Calculated properties

[rev-vdW-DF2] beta-V2O5 [P21/m], -1% biaxial strain in the (001) plane (remark: doubtful): effective mass of electrons = 1.00 m_e
[r2SCAN+rVV10] C2H6Hg [P21/c], at 0.5 GPa: effective mass of electrons = 0.95 m_e
[PBEsol] Pb8Cd2Se3STe6 [Pm] (remark: doubtful: the cells may differ in a second way, such as a distortion that only some of them made, so their differences needn't come from the stated change): effective mass of electrons = 0.61 m_e
[r2SCAN] Be4Zn2Se5Te [P3m1]: effective mass of electrons = 0.24 m_e
[PBEsol+D3] SrGeF [R-3m]: effective mass of electrons = 0.08 m_e
[TASK] wurtzite ZnTe [P63mc], (10-10)-plane biaxial strain: -2.4%, cell clamped out of plane: effective mass of electrons = 0.22 m_e; vs experimental value: unstrained ZnTe (F-43m): electron mass = 0.13 m_e
[TPSS] Ge3SnHf2O9 [P4/mmm], at 1.5 GPa (remark: doubtful): effective mass of electrons = 0.28 m_e
[r2SCAN+SOC] β-WO3 [Pbcn], at 8 GPa: effective mass of electrons = 0.46 m_e; vs experimental value: WO3 (P21/c) at ambient pressure: electron mass = 0.9 m_e (298 K, approximate value)
[PBEsol] Au3TaS3Te [R3m]: effective mass of electrons = 0.23 m_e
[HSE06] Ca2AuP [R3m]: effective mass of electrons = 0.40 m_e
[mTASK] MgC2 (magnesium carbide) [P42/mnm]: effective mass of electrons = 0.41 m_e
[PBEsol] ZnCu2Ca2O2S2 [I4/mmm], (100)-plane biaxial strain: +3%: effective mass of electrons = 0.20 m_e
[r2SCAN] Ga3Al3S6TeSe2 [Cm], (001)-plane biaxial strain: +3%: effective mass of electrons = 0.29 m_e
[HSE06] SrBaGe2Se4 [P2/m], fixed BaSrSn2Se4 cell: effective mass of electrons = 0.25 m_e
[r2SCAN+D3(BJ)] Ga5H9 (gallium hydride) [I4mm]: effective mass of electrons = 0.37 m_e
[r2SCAN] Y2O2Te [I4/mmm], (110)-plane biaxial strain: +2%, cell clamped out of plane (remark: doubtful): effective mass of electrons = 1.58 m_e